When Cd3MgS6Zn2 (P3m1) (under biaxial strain of -2% in the (0001) plane) is calculated with PET-OMat-S+D3(BJ) (machine-learned potential), the E(ε) − E(0) is 6.076 meV/atom and the mean in-plane stress σ_∥ (positive = tensile) is -2.177 GPa.
We ran LDA on Fe2PtPdNi8 (P2/m) and found that its DOS within ~0.4 eV of E_F is 1.123 states/eV per atom, its spin polarization near E_F is -55.98 % and its largest single-site spin moment (m_max) is 2.897 μB.
When NaPb3 (P4/mmm) (-1.5% biaxial strain in the (110) plane) is calculated with r2SCAN, the a-axis lattice constant is 4.853 Å, the cell length c is 4.931 Å, the calculated density is 9.225 g cm⁻³, the mean distance to the closest neighbouring atom is 3.365 Å, the shortest Na–X distance (X in the first shell) is 3.365 Å and the maximum first-shell bond length around sodium is 3.496 Å.
We ran PET-MAD-S 1.6 (machine-learned potential) on ordered In0.5Al0.5Sb (Ima2) and found that its total energy with respect to the P-4m2-ordered phase is 2.063 meV/atom.
Experiment gives Y (P63/mmc) a = 3.636, c = 5.761 Å (hcp) and a density of 4.469 g/cm³ (hcp, 300 K). When hcp Y (P63/mmc) is calculated with PBE, the a-axis lattice constant is 3.654 Å, the cell length c is 5.676 Å, the calculated density is 4.499 g cm⁻³ and the mean distance to the closest neighbouring atom is 3.536 Å.
As measured, unstrained NiO (Fm-3m) has a volume of 9.11 Å³/atom (diffraction). We ran LDA on NiO (P42/mmc) (+2% uniaxial strain parallel to [100]) and found that its volume per atom is 9.3 Å³/atom.
We ran PBEsol on FeMnNi2 (Pmmm) (under biaxial strain of +1.6% in the (001) plane) (remark: not the ground state) and found that its magnetic moment is 1.29 μB per atom.
Experimentally, unstrained GeO2 (rutile, P42/mnm) has a band gap of 4.68 eV (10 K, optical absorption). We ran PBE on argutite (GeO2) (+2% uniaxial strain parallel to [100]) and found that its calculated minimum direct energy gap is 1.620 eV.
We ran PBEsol on Mg2Zn3O5 (Imm2) (-4.5% uniaxial strain along [100]) and found that its maximum first-shell bond length around oxygen is 1.975 Å and its mean lateral strain ε_lat is 1.570 %.
When a 2D sheet of AsClTa (uniaxial ε = +0.8% along the shortest lattice translation) is calculated with PBEsol (remark: doubtful: the cells may differ in a second way, such as a distortion that only some of them made, so their differences needn't come from the stated change; without LO-TO splitting), the top zone-centre optical mode is 313 cm-1.
Experimentally, In2Te5 (phase not stated) has a formation enthalpy of -175.3 kJ/mol (298.15 K). We ran LDA on In2Te5 (I4/m) and found that its E_f is -0.21 eV/atom.
We ran HSE06 on KLaO6Zr2 (I-42m) and found that its calculated minimum direct energy gap is 5.449 eV.